{"compound": "tetragonal La2PtZnN", "space_group": "#123", "method": "PBEsol", "remark": "without LO-TO splitting", "highest Γ-point phonon frequency [cm⁻¹]": 601}
{"compound": "rhombohedral Sc4PdNi2Cu", "space_group": "#166", "system": "+4.5% shear strain between [0001] and [1-100]", "method": "HSE06", "remark": "without LO-TO splitting", "highest Γ-point phonon frequency [cm⁻¹]": 276}
{"compound": "Sc2AgZn", "space_group": "P4/mmm", "method": "PBEsol", "remark": "without LO-TO splitting", "highest Γ-point phonon frequency [cm⁻¹]": 225}
{"compound": "orthorhombic ScHf2N2", "space_group": "#71", "method": "MACE-MPA-0 (machine-learned potential)", "remark": "without LO-TO splitting", "highest Γ-point phonon frequency [cm⁻¹]": 447}
{"compound": "monoclinic Pd2SiGe2", "space_group": "#8", "method": "r2SCAN", "remark": "without LO-TO splitting", "highest Γ-point phonon frequency [cm⁻¹]": 355}
{"compound": "rhombohedral B4N2PAs", "space_group": "#160", "method": "r2SCAN", "remark": "without LO-TO splitting", "highest Γ-point phonon frequency [cm⁻¹]": 1085}
{"compound": "rhombohedral MgHgS2", "space_group": "#166", "system": "+1% biaxial strain in the (0001) plane", "method": "r2SCAN+D3(BJ)", "remark": "without LO-TO splitting", "highest Γ-point phonon frequency [cm⁻¹]": 394}
{"compound": "orthorhombic ReIr5", "space_group": "#65", "system": "+3% biaxial strain in the (001) plane", "method": "PBEsol", "remark": "without LO-TO splitting", "highest Γ-point phonon frequency [cm⁻¹]": 187}
{"compound": "tetragonal Mg3Cu2Pb", "space_group": "#123", "method": "PBEsol", "remark": "without LO-TO splitting", "highest Γ-point phonon frequency [cm⁻¹]": 276}
{"compound": "orthorhombic HfRhNiCu", "space_group": "#47", "system": "+0.8% biaxial strain in the (001) plane", "method": "PBEsol", "remark": "without LO-TO splitting", "highest Γ-point phonon frequency [cm⁻¹]": 241}
{"compound": "rock-salt HfN", "method": "PET-OMAD-S (machine-learned potential)", "remark": "without LO-TO splitting", "highest Γ-point phonon frequency [cm⁻¹]": 520}
{"compound": "monoclinic Li2PtO3", "space_group": "#12", "system": "at 10 GPa", "method": "PBEsol", "remark": "without LO-TO splitting", "highest Γ-point phonon frequency [cm⁻¹]": 628}
{"compound": "rhombohedral GaAl3BAs5", "space_group": "#160", "system": "+0.75% biaxial strain in the (0001) plane", "method": "r2SCAN", "remark": "without LO-TO splitting", "highest Γ-point phonon frequency [cm⁻¹]": 630}
{"compound": "orthorhombic TiNbW2N4", "space_group": "#25", "method": "PBEsol", "remark": "without LO-TO splitting", "highest Γ-point phonon frequency [cm⁻¹]": 627}
{"compound": "wurtzite CdTe", "system": "-0.75% biaxial strain in the (11-20) plane", "method": "PBEsol", "remark": "without LO-TO splitting", "highest Γ-point phonon frequency [cm⁻¹]": 148, "experimental value": "unstrained CdTe (F-43m): highest zone-centre phonon 141 cm⁻¹ (Raman scattering)"}
{"compound": "tetragonal MgZn4O5", "space_group": "#119", "method": "MACE-MPA-0 (machine-learned potential)", "remark": "without LO-TO splitting", "highest Γ-point phonon frequency [cm⁻¹]": 564}